With GGA-PBEsol, we obtain for V_O^× (site 5 of 6) in MgZnO2 [P3m1, no. 156] (48-atom supercell) a calculated largest Eg near the Fermi energy of 0.687 eV and a calculated HOMO-LUMO gap of 0.687 eV. As measured, Mg0.5Zn0.5O (alloy) has a band gap of 4.5 eV (film, metastable solid solution).
With revPBE, we obtain for a neutral Al vacancy in MgAl2S2Se2 [I41md] (28-atom cell) a calculated largest Eg near the Fermi energy of 1.638 eV and a calculated HOMO-LUMO gap of 0.000 eV.
Calculations on As_C in zinc-blende TiC (site fraction 1/16) with HSE03 yield a calculated largest Eg near the Fermi energy of 0.671 eV and a calculated HOMO-LUMO gap of 0.000 eV.
With GGA-PBE, we obtain for Ga2Al2As3Sb [Pmm2] a calculated largest Eg near the Fermi energy of 0.434 eV and a calculated HOMO-LUMO gap of 0.434 eV.
With DFT-LDA, we obtain for K3NbO8 [I-42m, no. 121] a calculated largest Eg near the Fermi energy of 2.703 eV and a calculated HOMO-LUMO gap of 2.703 eV.
With PBE0@PBE, we obtain for Sn substituting for Zr (site 1 of 2) in HfZr3O8 [Pmm2] (1 in 6) a calculated largest Eg near the Fermi energy of 6.470 eV and a calculated HOMO-LUMO gap of 6.470 eV.
With GGA-PBEsol, we obtain for Ge_P (site 1 of 3) in Al4P3Sb [R3m, no. 160] (site fraction 1/12) a calculated largest Eg near the Fermi energy of 0.210 eV.
Calculations on HfTiO4 [Pmc21, no. 26] with r²SCAN yield a calculated largest Eg near the Fermi energy of 3.164 eV and a calculated HOMO-LUMO gap of 3.164 eV. As measured, HfTiO4 (orthorhombic, Pbcn) has an optical gap of 3.42 eV (nanostructure, nanocrystalline sputtered film, allowed indirect transition, optical transmission).
With r²SCAN, we obtain for Al_Pb in Pb2ZrTiO6 [P4mm, no. 99] (site fraction 1/6) a calculated largest Eg near the Fermi energy of 2.899 eV and a calculated HOMO-LUMO gap of 0.000 eV.
Calculations on GeSi2N4 [Imma, no. 74] with HSE06@PBE yield a calculated largest Eg near the Fermi energy of 3.144 eV and a calculated HOMO-LUMO gap of 3.144 eV.
With HSE, we obtain for V_Ge^× (site 3 of 5) in GeC [P3m1, no. 156] (30-atom supercell) (remark: doubtful: the moment doesn't fit the electron count, so bands are partly filled on this k-mesh) a calculated largest Eg near the Fermi energy of 0.912 eV, a calculated HOMO-LUMO gap of 0.000 eV, a total spin magnetic moment of the cell of 0.667 μB and a max. atomic spin moment ms of 0.391 μB.
Calculations on S_Br in rock-salt RbBr (6.25% S substitution) with HSE06+D3(BJ) yield a calculated largest Eg near the Fermi energy of 2.625 eV, a calculated HOMO-LUMO gap of 1.954 eV, a total spin magnetic moment of the cell of 1 μB and a max. atomic spin moment ms of 0.508 μB. As measured, undoped RbBr (rocksalt, Fm-3m) has a band gap of 7.4 eV.
Calculations on Li substituting for Mg (site 4 of 5) in Mg5ZnO6 [Amm2] (5% Li) with GGA-PBEsol yield a calculated largest Eg near the Fermi energy of 2.416 eV and a calculated HOMO-LUMO gap of 0.000 eV.
With HSE, we obtain for Sn_Ge^× in SnGeSi6 [P-42m, no. 111] (32-atom supercell) a calculated largest Eg near the Fermi energy of 0.664 eV and a calculated HOMO-LUMO gap of 0.664 eV.
Calculations on S substituting for N (site 1 of 4) in GaAl3N4 [P3m1] (1 in 16) with r²SCAN yield a calculated largest Eg near the Fermi energy of 2.933 eV and a calculated HOMO-LUMO gap of 0.000 eV. Experimentally, Al0.75Ga0.25N (alloy, wurtzite, P63mc) has a band gap of 5.25 eV (film, 300 K, deep-UV photoluminescence).
With GGA-PBE, we obtain for In2Al3Sb5 [Cm, no. 8] a calculated largest Eg near the Fermi energy of 0.243 eV and a calculated HOMO-LUMO gap of 0.243 eV.